Computed values

Compound	Symmetry	System	Method	Theoretical Eg (direct) [eV]	experimental value
orthorhombic AlBN2	Imm2	uniaxial [010] strain of -0.8%	r2SCAN+D3(BJ)	3.308	-
CsAlSiO4	Pna21	+1.2% shear strain between [010] and [001]	HSE06	6.442	-
orthorhombic Mg3B2O6	Pnnm	biaxial ε∥ = -1.5%, (010) plane	PBEsol	5.713	-
alpha-HGaO2	Pnma	uniaxial [010] strain of +1.5%	HSE06@PBE	5.242	HGaO2 (α, orthorhombic, Pnma): optical gap = 5.27 eV (direct allowed, sol-gel film on quartz annealed at 300 C, UV-VIS absorption)
monoclinic Sn3GeO4	Cm	-	r²SCAN	1.844	-
Mg2CdSn5O8	Pm	-	r²SCAN	1.260	-
rhombohedral Li7NbO6	R3	-	HSE06@PBE	6.116	-
Be2Hg3Zn3S8	P3m1	-	PBE	0.344	-
orthorhombic ZrGeO4 (zirconium germanate)	Cmmm	+3% uniaxial deformation along [100], cell otherwise fixed	HSE06@PBE	3.019	-
rhombohedral KBe2BO3F2	R-3c	-	HSE06	8.059	KBe2BO3F2 (R32): optical gap = 8.43 eV (UV absorption edge)
ScGe2SbTe5	P3m1	+3% biaxial strain in the (0001) plane, other dimensions held	PBE+rVV10L	0.467	-
tetragonal K2TaNbO6	P4/mmm	under +3.6% shear between [100] and [001]	PBEsol	1.922	-
orthorhombic La3ReO8	Cmcm	under +2.25% shear between [010] and [100]	HSE06@PBE	3.439	-
1T-zirconium diselenide	P-3m1	at the lattice parameters of SnSe2	HSE06	1.553	unstrained ZrSe2 (P-3m1): smallest direct gap = 1.61 eV
tetragonal barium titanate	-	biaxial ε∥ = +2%, (110) plane	GW (G0W0 from PBE)	3.636	unstrained BaTiO3 (tetragonal, P4mm): smallest direct gap = 3.05 eV (single crystal, 298 K, from k^2 extrapolation, optical absorption edge)
trigonal ScGaSb2	P3m1	at the lattice parameters of AlGaSb2	PBEsol	0.834	-